Simulation summary

LDA run on Ca₂PbI₆ (P3̄1m), neutral H interstitial defect, 27-atom cell finished: calculated widest gap in the density of states around EF = 1.615 eV, calculated occupied-unoccupied gap = 0.632 eV
vdW-DF run on MgSn4Te5 (C2/m), neutral Sn vacancy (site 1 of 2), 30-atom cell finished: calculated widest gap in the density of states around EF = 0.462 eV, calculated occupied-unoccupied gap = 0.000 eV
DD-r2SCANH run on CdZn4S5 (Cm), neutral Cd interstitial, 30-atom cell (remark: doubtful) finished: calculated widest gap in the density of states around EF = 1.859 eV; vs observed: CdZn4S5 (alloy, F-43m): band gap 3.25 eV (film, 190 nm, optical absorption)
GW (G0W0 from r2SCAN) run on In₂Ga₂Al₃Sb₇ (P1), neutral Ga on the In site (site 1 of 2), 28-atom cell finished: calculated widest gap in the density of states around EF = 1.163 eV, calculated occupied-unoccupied gap = 1.163 eV